DFT results

| Crystal | Symmetry | System | Theory | Remark | Result | expt. |
|---|---|---|---|---|---|---|
| Mg2ScPt9 | No. 166 | - | DFT (r2SCAN) | - | near-Fermi-level density of states (DOS, window half-width ≈ 0.4 eV) 0.606 states/eV per atom | - |
| Ba2HfBiO6 | No. 12 | - | mBEEF | - | near-Fermi-level density of states (DOS, window half-width ≈ 0.4 eV) 0.193 states/eV per atom | - |
| MnAl6 | Cmcm | +2.4% shear strain between [001] and [100] | vdW-DF-cx | - | near-Fermi-level density of states (DOS, window half-width ≈ 0.4 eV) 0.335 states/eV per atom | - |
| Ag2CrO2 | No. 164 | parallel magnetic moments | LDA+U+SOC | - | near-Fermi-level density of states (DOS, window half-width ≈ 0.4 eV) 0.312 states/eV per atom; largest on-site spin moment 2.740 Bohr magnetons; maximum on-site orbital magnetic moment (absolute value) 0.036 Bohr magnetons | - |
| MnPt3Ni12 | No. 123 | - | hybrid DFT (HSE06) | - | near-Fermi-level density of states (DOS, window half-width ≈ 0.4 eV) 0.391 states/eV per atom; spin polarization near E_F -45.50 %; largest on-site spin moment 4.058 Bohr magnetons | - |
| dicobalt boride (Co2B) | No. 62 | - | OFR2 | - | near-Fermi-level density of states (DOS, window half-width ≈ 0.4 eV) 0.914 states/eV per atom; spin polarization near E_F -22.70 %; largest on-site spin moment 1.051 Bohr magnetons | Co2B (tetragonal I4/mcm): ordered moment = 0.76 μB (for Co, magnetization) |
| AgCu4 | No. 84 | - | DFT (PBEsol) | - | near-Fermi-level density of states (DOS, window half-width ≈ 0.4 eV) 0.286 states/eV per atom | - |
| Sr4Ca4Mg3Ag | No. 1 | pressure: 1 GPa | DFT (PBEsol) | doubtful: the cells may differ in a second way, such as a distortion that only some of them made, so their differences needn't come from the stated change | near-Fermi-level density of states (DOS, window half-width ≈ 0.4 eV) 0.966 states/eV per atom | - |
| TaHfC2 | C2/m | on the lattice of TaNbC2 | DFT (r2SCAN) | - | near-Fermi-level density of states (DOS, window half-width ≈ 0.4 eV) 0.247 states/eV per atom | - |
| Mn6C2O | No. 136 | - | r²SCAN+rVV10 | - | near-Fermi-level density of states (DOS, window half-width ≈ 0.4 eV) 0.454 states/eV per atom; spin polarization near E_F -8.26 %; largest on-site spin moment 2.947 Bohr magnetons | - |
| NbIr | No. 62 | - | HISS | - | near-Fermi-level density of states (DOS, window half-width ≈ 0.4 eV) 0.522 states/eV per atom | - |
| TiNb3S8 | P-3m1 | -2% biaxial strain in the (0001) plane | optB88-vdW | - | near-Fermi-level density of states (DOS, window half-width ≈ 0.4 eV) 0.479 states/eV per atom | - |
| Sr2NiO4 | I4/mmm | spins ferromagnetic | v2-sregTM | - | near-Fermi-level density of states (DOS, window half-width ≈ 0.4 eV) 0.870 states/eV per atom; spin polarization near E_F -12.83 %; largest on-site spin moment 0.303 Bohr magnetons | - |
| AgAuCu4 | C2/m | -0.5% uniaxial strain along [010] | DFT-LDA | - | near-Fermi-level density of states (DOS, window half-width ≈ 0.4 eV) 0.273 states/eV per atom | - |
| CuCr5Se8 | No. 216 | (001) biaxial strain, ε_∥ = +2.4%, ε_⊥ = 0 | WC | - | near-Fermi-level density of states (DOS, window half-width ≈ 0.4 eV) 0.322 states/eV per atom; spin polarization near E_F 90.18 %; largest on-site spin moment 3.552 Bohr magnetons | - |
| IrAlO4 | Cmmm | - | DFT (PBEsol) | - | near-Fermi-level density of states (DOS, window half-width ≈ 0.4 eV) 0.452 states/eV per atom; energy relative to the ordered I41md structure 50.97 meV atom⁻¹ | - |